Simulation summary

compound	space group	case	functional	remark	result	lab value
BiLuBa₂O₆	No. 123	P4/mmm order with 67% unlike pairs	PBEsol	-	ΔE relative to the Fm3̄m configuration 35.85 meV atom⁻¹	-
InIr₂B	No. 63	-0.5% uniaxial strain along [010]	r2SCAN	-	elastic strain energy 0.291 meV atom⁻¹; uniaxial stress (tension positive) -1.310 GPa	-
Al₃CrHg₂O₈	No. 166	-	PBEsol+U	doubtful	harmonic average of the effective mass of holes over crystal directions 0.623 m_e	-
HfK₂PoO₆	No. 225	-	HSE06	-	calculated energy gap 2.36 eV	-
Ge₂N₂O	No. 44	+2% biaxial strain in the (100) plane, other dimensions held	LDA	-	electron effective mass 0.35 m_e	-
AlCuLa	No. 187	-	SevenNet-0 (machine-learned potential)	-	mean atomic volume 22.5 Å³ per atom	-
ordered Sr₀.₅Ca₀.₅Bi₃	No. 38	-	PBEsol	-	density of states N(E) averaged over approximately EF ± 0.4 eV 0.500 states/eV per atom; ΔE relative to the P4/mmm configuration -0.161 meV atom⁻¹	-
InAu₂Fe	No. 47	+3% uniaxial strain along [100]	PBEsol	-	mean atomic volume 16.7 Å³ per atom	-
BaKSb	No. 216	-	r2SCAN	-	Voigt–Reuss–Hill shear modulus 10.09 GPa; VRH-averaged elastic modulus E 26.00 GPa; elastic stiffness coefficient c11 36.64 GPa; elastic stiffness coefficient c12 12.47 GPa; elastic stiffness coefficient c44 8.94 GPa	-
AgK₂	No. 191	-	r²SCAN+SOC	-	enthalpy of formation 0.23 eV per atom	-
HfTl₂Cl₄Br₂	No. 12	-	PBEsol	-	harmonic average of the effective mass of holes over crystal directions 1.314 m_e	-
NaC₉H₇O₇	No. 2	-1.5% uniaxial strain along [001], other dimensions held	LDA	-	calculated minimum direct band gap 3.273 eV	-
AlK₃F₆	No. 225	+2% biaxial strain in the (001) plane, other dimensions held	PBEsol	-	calculated energy gap 6.23 eV	-
Co₃Mo	No. 187	-	PET-OMat-S (machine-learned potential)	-	mean atomic volume 12.1 Å³ per atom	Co3Mo (P63/mmc): volume = 11.69 Å³/atom (diffraction)
Al₉CoRuMo	No. 146	-	PBEsol+DMFT	-	largest local d moment surviving at long times in the paramagnet 0.721 μB; highest instantaneous on-site magnetic moment of the d electrons 1.724 μB; ratio of the quasiparticle effective mass to the band mass 2.118	-
ZnCoBa₂O₂S₂	No. 156	-	BEEF-vdW	-	threshold energy for strong absorption (10 per micrometer) 2.689 eV; R at 589 nm 16.46 %; n(589 nm) 2.356; imaginary refractive index (589 nm) 0.135; n(193 nm) 2.235; imaginary refractive index (193 nm) 1.381	-
C22H12N2O2S	P-1	at 0.5 GPa	LDA	doubtful	electron effective mass 4.46 m_e	-
Ni₃Pt₃Ge₄	No. 8	-	MACE-MPA-0 (machine-learned potential)	-	bulk elastic modulus 149 GPa	-
A15 Cr3Rh	Pm-3n	-1% biaxial strain in the (001) plane	r²SCAN+SOC	-	density of states N(E) averaged over approximately EF ± 0.2 eV 1.469 states/eV per atom; elastic strain energy 4.149 meV atom⁻¹; avg. in-plane stress (+ = tension) -5.518 GPa	-
LiLaRu2O6	P4/mmm	-	r2SCAN	-	density of states N(E) averaged over approximately EF ± 0.2 eV 0.628 states/eV per atom	-
MgHgSn2P4	I-4	-	HSE06	-	mean atomic volume 25.1 Å³ per atom	-
CdBaAsF	No. 129	-	HSE06@PBE	-	calculated minimum direct band gap 1.639 eV	-
CrRb₃Te₄	No. 217	-0.5% biaxial strain in the (001) plane	MACE-MPA-0 (machine-learned potential)	-	elastic strain energy 0.166 meV atom⁻¹; avg. in-plane stress (+ = tension) -0.120 GPa	-
NiPdMn₂Sb₂	No. 160	-	LDA	-	density of states N(E) averaged over approximately EF ± 0.2 eV 0.256 states/eV per atom; degree of spin polarisation around EF 89.98 %; largest atomic spin magnetic moment 3.604 μB	-